Calculated properties

Compound & Symmetry & Case & Method & Result & experiment \\
\hline
CaBeC2O6 & C2, #5 & - & HSEsol & V/N 13.2 Å³/atom & - \\
Cs3TeO4I & P3m1, #156 & - & DFT-r2SCAN & net spin moment 0.00 μB/atom & - \\
Cu3TeS & Im-3, #204 & - & DFT-r2SCAN & ΔHf 0.05 eV per atom & - \\
IrNi3O5 & C2/m, #12 & - & r2SCAN+U & maximum local moment m_max 1.68 μB; μ0M 0.00 T; min(E_non-FM) − EFM -70 meV per magnetic atom & - \\
Ni2O3 (nickel(III) oxide) & Fdd2, #43 & - & DFT-HSE06 & maximum local moment m_max 0.94 μB; μ0M 0.53 T; min(E_non-FM) − EFM 2 meV per magnetic atom & - \\
BaI2 (barium iodide) & Fm-3m, #225 & - & the relaxation of a second structure type (r2SCAN) & calculated Kohn–Sham gap change on transformation to the rutile phase 0.31 eV; volumetric change ΔV/V on conversion to the rutile-type polymorph 18.6 % & - \\
W2Ge & P21/m, #11 & - & DFT-r2SCAN & ΔHf 0.10 eV per atom & - \\
MnO3 (manganese(VI) oxide) & Ama2, #40 & double counting: following, bands: pbesol, kelvin: 600 & PBEsol+DMFT at 600 K & DMFT magnetic-ion character of the band-edge states (lesser of the two edge values, 0 if there is no gap or a broad band defines it) 0.00 % & - \\
Ag4HfBa & Pmma, #51 & - & DFT-r2SCAN & V/N 24.6 Å³/atom & - \\
Au4SrS3 & P21/m, #11 & - & r2SCAN+rVV10 & ρ 8.63 g cm⁻³; energy relative to the most stable decomposition products 25 meV atom⁻¹; E_coh 3.95 eV per atom & - \\
NbCuBaS4 & I-4, #82 & - & DFT-r2SCAN & ΔHf -1.37 eV per atom & - \\
ordered ZnSn0.5Si0.5N2 & P42/nnm, #134 & - & r2SCAN+rVV10 & ΔHf -0.33 eV per atom & - \\
WNiSiO6 & P2, #3 & - & r2SCAN+U & ΔHf -2.30 eV per atom & - \\
Sc2YNdO6 & P42mc, #105 & - & DFT-r2SCAN & ΔHf -3.79 eV per atom & - \\
FeS (iron(II) sulfide) & P4/nmm, #129 & - & r2SCAN with spin-orbit coupling & signed inversion gap at the r2SCAN level (positive if normal, negative if inverted) 0.53 eV & - \\
VAg2LiO4 & P2/c, #13 & - & DFT-r2SCAN & ΔHf -1.66 eV per atom & - \\
Fe4MnB2P & I4/mcm, #140 & - & DFT-r2SCAN & maximum local moment m_max 2.69 μB; μ0M 1.67 T; magnitude of the spin polarization at the Fermi level 23 %; min(E_non-FM) − EFM 25 meV per magnetic atom & Fe4MnB2P (alloy, tetragonal Cr5B3 type, I4/mcm): saturation moment per atom = 0.9387 μB (5 K, SQUID magnetometry) \\
manganite (manganese oxyhydroxide) & - & - & r2SCAN+U & ΔHf -1.69 eV per atom & formation enthalpy = -577 kJ/mol, or -1.5 eV/atom (monoclinic, 298 K) \\
Al5BeCo8 & Cmmm, #65 & - & DFT-r2SCAN & ρ 6.62 g cm⁻³; E_coh 4.61 eV per atom; N(EF) 0.315 per eV per atom & - \\
Mo6V3Mg2N12 & P-31m, #162 & j: 0.5, double counting: fixed, bands: r2scan, kelvin: 600 & r2SCAN+DMFT at 600 K with J = 0.5 eV and a fixed double counting & DMFT magnetic-ion character of the band-edge states (lesser of the two edge values, 0 if there is no gap or a broad band defines it) 0.00 % & - \\
damiaoite (In2Pt) & - & - & DFT-r2SCAN & ΔHf -0.61 eV per atom & - \\
MgMoO4 & F-43m & - & DFT-r2SCAN & ρ 1.97 g cm⁻³; energy relative to the most stable decomposition products 69 meV atom⁻¹; E_coh 5.54 eV per atom & - \\
Si3BN5 & P3 & - & DFT-r2SCAN & net spin moment 0.00 μB/atom & - \\
TaNb4Fe4Si4 & I4/m & (001) surface & DFT-r2SCAN & specific surface energy 2.76 J m⁻² & - \\
CrRb2S2 & Immm, #71 & - & r2SCAN+rVV10 & net spin moment 0.00 μB/atom & - \\
Hg5Pd3Te & P-4m2, #115 & - & r2SCAN+rVV10 & modulus of rigidity 20 GPa; E 56 GPa & - \\
Rh4Co3FeSi4 & Pm, #6 & - & DFT-PBEsol & bulk modulus B0 226 GPa & - \\
AuSe2 & P2/c, #13 & - & optB86b-vdW & V/N 22.3 Å³/atom & - \\
Sn2Sr3S7 & Pbam, #55 & - & r2SCAN+rVV10 & ρ 4.13 g cm⁻³; energy relative to the most stable decomposition products 15 meV atom⁻¹; E_coh 4.37 eV per atom & Sn2Sr3S7 (orthorhombic): density = 4.31 g/cm³ (calculated from X-ray cell) \\
NiCrC & Pmc21, #26 & - & DFT-r2SCAN & net spin moment 0.00 μB/atom & - \\
Ag3B7O13Br & F-43c & transition: Néel & r2SCAN linear response & Curie-Weiss temperature from linear response -66 K & - \\
V2LaBaO6 & P4/nmm, #129 & - & r2SCAN+U & maximum local moment m_max 1.37 μB; μ0M 0.00 T; min(E_non-FM) − EFM -10 meV per magnetic atom & - \\